Simulation summary

With SevenNet-l3i5 (machine-learned potential), we obtain for intermetallic WNi$_{3}$ (Pm$\bar{3}$n, no. 223) a heat of formation of -0.02 eV/atom.
Calculations on ordered BaS$_{0.8}$Te$_{0.2}$ (I4/m, no. 87) with DFT (LDA) (remark: doubtful: it includes the strain energy of another functional's geometry) yield a heat of formation of -2.25 eV/atom.
Calculations on intermetallic Ru$_{2}$IrCo$_{2}$ (R3m, no. 160) with SOGGA11 (remark: doubtful: it includes the strain energy of another functional's geometry) yield a heat of formation of 0.12 eV/atom.
With SCAN+rVV10, we obtain for YTeO (Cmce) (remark: doubtful: it includes the strain energy of another functional's geometry) a heat of formation of -2.55 eV/atom.
With DFT-PBEsol, we obtain for Ba$_{2}$CaS$_{3}$ (barium calcium sulfide) (Immm, no. 71) a heat of formation of -2.11 eV/atom.
Calculations on AsSSi (P$\bar{1}$, no. 2) with MACE-MPA-0+D3(BJ) (machine-learned potential) yield a heat of formation of -0.30 eV/atom.
Calculations on AgCdGaTe3 (Cm) with rMS-RPBEl (remark: doubtful: it includes the strain energy of another functional's geometry) yield a heat of formation of -0.32 eV/atom.
With hybrid DFT (HSE06), we obtain for ScPd$_{7}$As$_{2}$ (scandium palladium arsenide) (I4/mmm, no. 139) (remark: doubtful: it includes the strain energy of another functional's geometry) a heat of formation of -0.78 eV/atom.
With PET-OMAD-S (machine-learned potential), we obtain for intermetallic Mg$_{3}$AuZn$_{8}$ (R3m, no. 160) a heat of formation of -0.17 eV/atom.
Calculations on Gadox (GOS) with hybrid DFT (HSE06) (remark: doubtful: it includes the strain energy of another functional's geometry) yield a heat of formation of -3.27 eV/atom. Measurements on it find a formation enthalpy of -1744 kJ/mol (powder, average of compiled experimental values).
With PET-OMAD-S (machine-learned potential), we obtain for Ag$_{2}$GeHgS$_{3}$Te (Cm, no. 8) a heat of formation of -0.18 eV/atom.
With LAK, we obtain for Li8O2Br3Cl (Amm2) (remark: doubtful: it includes the strain energy of another functional's geometry) a heat of formation of -1.97 eV/atom.
With BEEF-vdW, we obtain for B$_{2}$CaGa$_{2}$O$_{7}$ (R$\bar{3}$c, no. 167) (remark: doubtful: it includes the strain energy of another functional's geometry) a heat of formation of -2.39 eV/atom.
With vdW-DF-cx, we obtain for L-LiO$_{8}$Ta$_{3}$ a heat of formation of -3.08 eV/atom.
Calculations on NaTaN2 (I-42d) with DFT-PBEsol yield a heat of formation of -0.93 eV/atom.
Calculations on HfTiSnSe2S4 (Cm) with rev-vdW-DF2 yield a heat of formation of -1.11 eV/atom.